Calculated properties

Within r²SCAN, Ti1 Zn5 [#65] is found to have a volume of 14.4 Å³ per atom.
Within PBEsol, L10 FePt [P4/mmm] (+2% uniaxial strain along [100]) is found to have a volume of 13.5 Å³ per atom. Experiment gives unstrained FePt (P4/mmm) a volume of 13.80 Å³/atom (diffraction).
Within HSE06, In6 Sb3 Se1 Te2 [#12] is found to have a volume of 28.0 Å³ per atom.
Within r²SCAN+SOC, Co1 O2 Pt1 [#166] (biaxially strained by -1.5% in the (10-10) plane) is found to have a volume of 10.0 Å³ per atom.